DFT results

GGA-PBEsol predicts that ScZrRuCo in No. 99 (under biaxial strain of +1.2% in the (100) plane) has an average volume per atom of 16.1 Å³ per atom. HSE predicts that Rb2AuCl in Cmcm (-2.4% uniaxial strain along [010]) has an average volume per atom of 37.5 Å³ per atom. HSE predicts that Sr$_2$Mn$_2$OS$_2$F$_2$ in No. 139 has an average volume per atom of 17.1 Å³ per atom. In experiments on unstrained MoTe2 (P63/mmc), the volume is 24.96 Å³/atom (diffraction). rev-vdW-DF2 predicts that 2H-molybdenum ditelluride in No. 194 (under biaxial strain of -1% in the (0001) plane) has an average volume per atom of 25.0 Å³ per atom. rVV10 predicts that HfMoS3Te in P3m1 (at 1 GPa) has an average volume per atom of 21.4 Å³ per atom. GGA-PBEsol predicts that KLa$_2$NbO$_6$ in No. 12 (under biaxial strain of +3% in the (010) plane) has an average volume per atom of 16.2 Å³ per atom. r²SCAN predicts that Mg$_2$HgZn$_3$Te$_6$ in No. 156 has an average volume per atom of 31.4 Å³ per atom. HSE12+SOC predicts that Ga5AlP4As2 in P3m1 has an average volume per atom of 21.4 Å³ per atom.